{"formula": "NiZrF₆", "sg": "Fm3̄m, No. 225", "case": "-0.75% biaxial strain in the (001) plane", "xc": "HSE06", "mean atomic volume [A^3/atom]": 15.9}
{"formula": "YScInN₃", "sg": "P2/m, No. 10", "xc": "PBEsol", "lowest Γ-point phonon frequency excluding acoustic modes (imaginary reported as negative) [1/cm]": 87.08}
{"formula": "Ba2ZnF6", "sg": "P-3m1", "xc": "PBEsol", "total (electronic + ionic) dielectric constant": 16.2}
{"formula": "LiTaIrIn", "sg": "F4̄3m, No. 216", "xc": "HSE06", "theoretical VBM–CBM gap [eV]": 1.57}
{"formula": "VMn₃Ga₂C₂", "sg": "P3m1, No. 156", "xc": "PBEsol", "formation energy [eV per atom]": -0.30}
{"formula": "MgY₂SiO₆", "sg": "R3̄, No. 148", "xc": "PET-OMat-S (machine-learned potential)", "shear modulus (VRH average) [GPa]": 80.77, "aggregate Young's modulus Y (VRH) [GPa]": 206.6, "elastic tensor component C11 [GPa]": 301.4, "elastic tensor component C12 [GPa]": 111.7, "elastic tensor component C13 [GPa]": 64.87, "elastic tensor component C33 [GPa]": 316.6}
{"formula": "Rb2NaLiS2", "sg": "P-4m2", "xc": "PBEsol", "elastic tensor component C13 [GPa]": 19.13, "elastic tensor component C33 [GPa]": 38.56, "elastic tensor component C44 [GPa]": 11.52, "ν_VRH": 0.281, "v_L (polycrystal) [km s⁻¹]": 3.888, "polycrystalline transverse sound velocity [km s⁻¹]": 2.146}
{"formula": "TiCu₃", "sg": "P4/mmm, No. 123", "xc": "PET-OMAD-S (machine-learned potential)", "lowest Γ-point phonon frequency excluding acoustic modes (imaginary reported as negative) [1/cm]": 132.6}
{"formula": "In3GaTeS3", "sg": "Pm", "case": "+1% biaxial strain in the (001) plane", "xc": "PBEsol", "mean atomic volume [A^3/atom]": 24.8}
{"formula": "ordered Cd₀.₅Zn₀.₅AlInO₄", "sg": "Cm, No. 8", "xc": "optPBE-vdW", "mean atomic volume [A^3/atom]": 12.2}
{"formula": "ScNbO4", "sg": "I41/amd", "xc": "PBEsol+U", "theoretical VBM–CBM gap [eV]": 3.50, "experimental value": "ScNbO4 (monoclinic wolframite-type, P2/c): band gap 4.8 eV (powder, UV-vis diffuse reflectance)"}
{"formula": "TiNbO₄", "sg": "I4̄m2, No. 119", "case": "-1% uniaxial strain along [001]", "xc": "PBEsol", "net spin moment [μB per atom]": 0.09}
{"formula": "Bi₂O₂S", "sg": "P3̄m1, No. 164", "case": "-2% biaxial strain in the (0001) plane", "xc": "HSE06", "theoretical VBM–CBM gap [eV]": 2.36}
{"formula": "TaWRu₄Pt₂", "sg": "I4/mmm, No. 139", "xc": "SevenNet-l3i5 (machine-learned potential)", "shear modulus (VRH average) [GPa]": 76.80, "aggregate Young's modulus Y (VRH) [GPa]": 211.1, "elastic tensor component C11 [GPa]": 378.2, "elastic tensor component C12 [GPa]": 197.4, "elastic tensor component C13 [GPa]": 255.1, "elastic tensor component C33 [GPa]": 360.0}
{"formula": "Mg3In2Se6", "sg": "R3", "xc": "r²SCAN", "hole effective mass (harmonic mean over directions) [m_e]": 0.727, "shear modulus (VRH average) [GPa]": 15.35, "aggregate Young's modulus Y (VRH) [GPa]": 39.78, "elastic tensor component C11 [GPa]": 51.57, "elastic tensor component C12 [GPa]": 24.27, "elastic tensor component C13 [GPa]": 19.32}
{"formula": "BeZnSn₂N₄", "sg": "I4̄, No. 82", "xc": "PET-MAD-S 1.6+D3(BJ) (machine-learned potential)", "elastic tensor component C44 [GPa]": 122.7, "ν_VRH": 0.277, "v_L (polycrystal) [km s⁻¹]": 6.550, "polycrystalline transverse sound velocity [km s⁻¹]": 3.635, "elastic-constant Debye temperature T_D [K]": 525.6}